DFT results

ordered GaP0.2As0.8 (space group Imm2, #44), on the lattice of In5PAs4 by HISS+SOC (remark: doubtful: the gap is so narrow that the bands may be crossed or inverted) → computed electronic band gap 0.1 eV [observed: GaP0.2As0.8 (alloy, F-43m): band gap = 1.67 eV (polycrystal, 1e+17 carriers per cm³, 300 K, direct, electroreflectance)]
Nb2TaN5 (space group Cmc21, #36) by HISS → computed electronic band gap 2.4 eV
CoIrTiGe (space group I-4m2, #119) by DFT (PBEsol) → computed electronic band gap 0.0 eV
Hg5PbS2Te4 (space group P3m1, #156), on the lattice of CdHg5S2Te4 by HSE06 hybrid DFT → computed electronic band gap 0.3 eV
Cu2SrSi (space group P63/mmc, #194), on the lattice of CaCu2Si by HSE06 hybrid DFT → computed electronic band gap 0.0 eV
GaIr3 (space group P4/mmm, #123) by v2-sregTM → computed electronic band gap 0.0 eV
titanium trisulfide (space group Cmcm, #63), -0.75% biaxial strain in the (010) plane by HSEsol → computed electronic band gap 0.9 eV [observed: unstrained TiS3 (P21/m): band gap = 1.0 eV]
ReAlPb (space group P4/nmm) by AM05 → computed electronic band gap 0.0 eV
lead chloride (space group P21/m, #11), +1.5% biaxial strain in the (100) plane by AM05 → computed electronic band gap 3.4 eV [observed: unstrained PbCl2 (orthorhombic, Pnma): band gap = 4.88 eV (298 K)]
Al5MoNbTi (space group P4/mmm, #123) by r2SCAN meta-GGA → computed electronic band gap 0.0 eV
CaFr2Te2 (space group Ibam, #72) by r2SCAN meta-GGA → computed electronic band gap 2.4 eV
wurtzite boron phosphide (space group P63mc, #186), -3.6% uniaxial strain along [0001] by QSGW → computed electronic band gap 1.9 eV [observed: unstrained BP (sphalerite): band gap = 2.1 eV (298 K, approximate)]
Ag3ScCl6 (space group R-3) by M06-2X → computed electronic band gap 7.3 eV
Ga2STe2 (space group I41md, #109), on the lattice of In2STe2 by DD-PBE0 → computed electronic band gap 1.4 eV
Pd2Mg3Ca2 (space group C2/m, #12) by vdW-DF-C09 → computed electronic band gap 0.0 eV
SnInAu10 (space group C2/m, #12) by r2SCAN meta-GGA → computed electronic band gap 0.0 eV
ordered CaAl0.5In1.5O4 (space group Pm, #6) by HSE06 hybrid DFT → computed electronic band gap 4.0 eV
Zn2PdNb (space group P4/mmm, #123) by HSE06 hybrid DFT → computed electronic band gap 0.0 eV
TiZrNSe (space group R3m, #160), on the lattice of ZrTiCSe by LDA (VWN) → computed electronic band gap 0.0 eV
PtCs2STe (space group Imm2, #44) by evGW0@PBEsol → computed electronic band gap 2.2 eV
Hg3Zn4S6Se (space group R3m, #160), at 1 GPa by HSE06 hybrid DFT → computed electronic band gap 0.8 eV
RbFrSe4 (space group C2/m, #12) by HSE06 hybrid DFT (remark: doubtful: it relaxed to a cell whose proportions differ from the given one's by over 8%) → computed electronic band gap 0.0 eV
BiLaCs2Se4 (space group P2/m, #10) by TPSSh → computed electronic band gap 2.3 eV
C5P4 (space group R3c), at 0.5 GPa by r2SCAN meta-GGA → computed electronic band gap 2.7 eV